Computed values

NbVSe4 (P2/m) by r2SCAN meta-GGA => formation energy -0.91 eV atom⁻¹
NTi9 (C2/m) by DFT (PBE) => net magnetization 0.00 μ_B/atom
CuRbS3Zr (Cmcm) by r2SCAN meta-GGA => average volume per atom 22.7 Å^3/atom
Cs4Pb4Pd (C2/c) by r2SCAN meta-GGA => formation energy -0.38 eV atom⁻¹
CsIF (I4/mmm), compare: mixture by BEEF-vdW (remark: relaxed again to a volume 15% larger than its try's) => energy of formation ΔE_f at the BEEF-vdW level -1.881 eV atom⁻¹, formation energy uncertainty from the BEEF-vdW ensemble 0.138 eV atom⁻¹, spread of ΔE = E − E(competing-phase mixture) 17 meV per atom, fraction of ensemble samples in which its formation from the competing phases is energetically favourable 56 %
Ba2EuMoO6 (Fm-3m) by r2SCAN meta-GGA => net magnetization 0.70 μ_B/atom
LiNd (Pm-3m) by r2SCAN meta-GGA (remark: 4f moments left out) => net magnetization 0.27 μ_B/atom
RbKPtC2 (P-3m1) by r2SCAN+rVV10 => average volume per atom 24.5 Å^3/atom
Co3Mn2Sb2 (R3m) by r2SCAN meta-GGA => mass per unit volume 8.69 g/cm^3, ΔE vs. competing phases 27 meV per atom, cohesive energy per atom 3.82 eV atom⁻¹, total density of states (TDOS) at E_F 0.30 per eV per atom
NaScTe2 (P-3m1) by HSE06 hybrid DFT => calculated smallest direct gap 1.33 eV
NaMn2ScO6 (Pmmn) by r2SCAN meta-GGA => average volume per atom 9.7 Å^3/atom
CoBeB (Cmcm) by r2SCAN meta-GGA => mass per unit volume 5.86 g/cm^3, total density of states (TDOS) at E_F 0.24 per eV per atom
montroydite (HgO) (Pnma) by r2SCAN+rVV10 => average volume per atom 16.0 Å^3/atom; vs experimental value: volume 16.07 Å³/atom (diffraction)
Fe2Li2O5 (C2/m) by r2SCAN+U => largest atomic magnetic moment 3.84 μB, saturation magnetisation μ_0M_s 0.00 T, lowest energy among non-FM spin configurations, referenced to FM -35 meV per magnetic atom
Cl5I3N6Zr6 (P1) by HSE06 hybrid DFT => calculated smallest direct gap 1.84 eV
AgNaS (Fddd) by r2SCAN meta-GGA => mass per unit volume 3.90 g/cm^3, ΔE vs. competing phases -5 meV per atom, cohesive energy per atom 3.05 eV atom⁻¹